Simulation summary

PBE gives FeZn13 (C2/m) (+2% biaxial strain in the (001) plane, other dimensions held) (remark: doubtful) an energy relative to the unstrained cell of 5.918 meV/atom.
As measured, SbO2 (Pna21) has a band gap of 3.26 eV (powder, UV-vis absorption at room temperature). r²SCAN predicts that SbO2 (Fm-3m, cubic) has a calculated band gap of 0.00 eV.
PBEsol gives TiTaAl6 (C2/m, monoclinic) (+2% biaxial strain in the (001) plane) a lattice constant a of 9.554 Å, a lattice constant b of 3.893 Å, a lattice constant c of 7.574 Å, a density of 5.062 g/cm³, a mean distance to the nearest neighbour of 2.708 Å and a shortest distance from Ti to its first shell of neighbours of 2.699 Å.
PBE0@PBE predicts that Cd4SeTe3 (P3m1, trigonal) has a calculated smallest direct gap of 1.675 eV.
PBE predicts that BaSrTiPbO6 (Pmm2, orthorhombic) has a volume of 14.7 Å³ per atom.
r²SCAN gives SnCdSeTe (P4/mmm, tetragonal) (on the lattice of SnGeSeTe) a mean distance to the nearest neighbour of 2.987 Å and a mean distance from the Cd site to its 6 nearest neighbours of 3.005 Å.
PBEsol gives Cd4Zn2SeS5 (P3m1) a density of 4.863 g/cm³, a mean distance to the nearest neighbour of 2.438 Å, a lattice constant a of 4.021 Å, a lattice constant c of 19.98 Å and a mean distance from the Zn site to its 4 nearest neighbours of 2.389 Å.
PBE+U gives GdCoSn (Pnma) a largest spin moment on one atom of 6.950 μB.
PBEsol predicts that alpha-LiH2N (I-4) (at 4 GPa) has an electron effective mass of 0.56 electron masses.
rev-vdW-DF2 predicts that MnPSe3 (R-3, rhombohedral) (remark: not the ground state) has a magnetic moment of 0.91 μB per atom.
r²SCAN+D3(BJ) gives Ga6Al2TeSe7 (P3m1, trigonal) a hole mass (harmonic mean over directions) of 0.282 m_e.
PBE+D3 predicts that a sheet of As4S3Se3 (on the lattice of Sb4S3Se3) (remark: doubtful) has an ionization energy of 5.71 eV.
MACE-MPA-0 (machine-learned potential) predicts that AlPO4 (I-4) (+1.2% uniaxial strain along [110]) has a lowest optical phonon at the zone centre (negative if imaginary) of 100.7 cm⁻¹.
optB86b-vdW predicts that SnGe2Te3 (I4/mmm) has a calculated smallest direct gap of 0.267 eV.
MACE-MPA-0 (machine-learned potential) gives Pd3Au2CuSn2 (Pmm2, orthorhombic) (remark: without LO-TO splitting) a highest zone-center phonon of 158 cm⁻¹.
PET-MAD-S 1.6 (machine-learned potential) gives In4GaAlP6 (Cm, monoclinic) (+3% uniaxial strain along [100], other dimensions held) an energy relative to the unstrained cell of 6.949 meV/atom and a uniaxial stress, positive in tension of 3.082 GPa.